Simulation summary

With DFT (PBE), we obtain for rhombohedral ordered GaAs0.4Sb0.6 [No. 160] (uniaxial [0001] strain of -3%) a strain energy Es of 7.683 meV per atom and a uniaxial tensile stress (negative in compression) of -2.891 GPa.

With DFT (PBEsol), we obtain for beta-LiGaO2 an a-axis lattice constant of 5.401 Å, a b lattice parameter of 6.370 Å, a unit-cell edge length c of 5.016 Å, a mass density of 4.182 g/cc, a mean distance to the closest neighbouring atom of 1.879 Å and a minimum first-shell coordination distance d_min of O of 1.850 Å. Experiment gives it a = 5.406, c = 5.013 Å (on the paper's own axes) and a density of 4.187 g/cm³ (orthorhombic, point group mm2, single crystal).

Calculations on orthorhombic Au4In7Bi [No. 38] with PET-OMat-S (machine-learned potential) yield a lowest ω_opt(Γ) (< 0 if imaginary) of 28.73 cm^-1.

With DFT-LDA, we obtain for trigonal WHfSSe3 [No. 156] (remark: doubtful: it includes the strain energy of another functional's geometry) a heat of formation of -0.88 eV/atom.

Calculations on Al2NP [Ima2] with AM05 (remark: doubtful: it includes the strain energy of another functional's geometry) yield a heat of formation of -0.68 eV/atom.

Calculations on Sr2TiPbO6 [I4/m] with DFT (PBEsol) (remark: doubtful) yield a directional harmonic mean hole mass ⟨1/mh*⟩⁻¹ of 2.282 m₀.

With vdW-DF-C09, we obtain for orthorhombic CuSe (+1.6% equibiaxial strain in (001)) a volume per atom of 19.9 Å3/atom. When unstrained CuSe (P63/mmc) is measured, the volume is 19.31 Å³/atom (diffraction).

With MACE-MPA-0 (machine-learned potential), we obtain for hexagonal ZrCo6Ge3Si3 [No. 187] an incompressibility of 190 GPa.

Calculations on hexagonal InAlO3 [No. 194] (in the unit cell of InGaO3) with PET-MAD-S 1.6 (machine-learned potential) (remark: without LO-TO splitting) yield a top zone-centre optical mode of 755 cm^-1.

With PET-MAD-S 1.6 (machine-learned potential), we obtain for rhombohedral ordered In0.8Al0.2N [No. 160] a G_Hill of 60.26 GPa, a polycrystalline Young's modulus (Hill) of 159.2 GPa, a second-order elastic constant C11 of 243.1 GPa, a second-order elastic constant C12 of 102.7 GPa, a second-order elastic constant C13 of 86.41 GPa and a second-order elastic constant C33 of 298.4 GPa.

Calculations on rhombohedral MgSnAs2 [No. 160] (uniaxial [0001] strain of -3%) with DFT (PBEsol) yield a strain energy Es of 4.549 meV per atom and a uniaxial tensile stress (negative in compression) of -1.736 GPa.

With GFN1-xTB (tight binding), we obtain for In4AlP5 [R3m] a lowest ω_opt(Γ) (< 0 if imaginary) of 34.84 cm^-1.

Calculations on rhombohedral GaAlNSb [No. 160] with PET-OMat-S (machine-learned potential) yield a second-order elastic constant C11 of 115.8 GPa, a second-order elastic constant C12 of 54.66 GPa, a second-order elastic constant C13 of 45.91 GPa, a second-order elastic constant C33 of 75.21 GPa and a second-order elastic constant C44 of -56.28 GPa.

Calculations on GeBi3SbTe7 [P3m1] (+1.2% uniaxial strain along [11-20]) with rev-vdW-DF2 (remark: doubtful: the gap is so narrow that the bands may be inverted) yield an electron band mass of 0.10 m₀.

Calculations on wurtzite CdS [No. 186] (-1.2% equibiaxial strain in (0001)) with DFT (PBEsol) yield a lowest ω_opt(Γ) (< 0 if imaginary) of 40.30 cm^-1.

Calculations on cubic Na2MnF6 [No. 225] with r2SCAN meta-GGA yield a volume per atom of 12.1 Å3/atom.